RuRh2Al3 (P4/mmm) | DFT (LDA) | V/N 12.9 Å3/atom
AgAlO2 (I-42d) | DFT (PBEsol) | V/N 12.5 Å3/atom; vs experimental value: AgAlO2 (P63/mmc): volume = 11.09 Å³/atom (diffraction)
In4BAs3Sb2 (Cm) | PET-MAD-S 1.6+D3(BJ) (machine-learned potential) | V/N 26.7 Å3/atom
Li2O (Fm-3m), +4.5% uniaxial strain along [111] | DFT (PBEsol) | V/N 8.2 Å3/atom; vs experimental value: unstrained Li2O (Fm-3m): volume = 8.26 Å³/atom (diffraction)
ZrSe (P4/nmm) | vdW-DF3-opt1 | V/N 19.8 Å3/atom
zinc-blende magnesium selenide | DFT (r2SCAN) | V/N 26.2 Å3/atom
LiSr4B3N6 (Im-3m) | DFT (LDA) | V/N 13.9 Å3/atom; vs experimental value: volume = 14.80 Å³/atom (diffraction)
CaZn2As2 (P-3m1), (0001) biaxial strain, ε = -1% | DFT (PBEsol) | V/N 20.1 Å3/atom; vs experimental value: unstrained CaZn2As2 (P-3m1): volume = 21.03 Å³/atom (diffraction)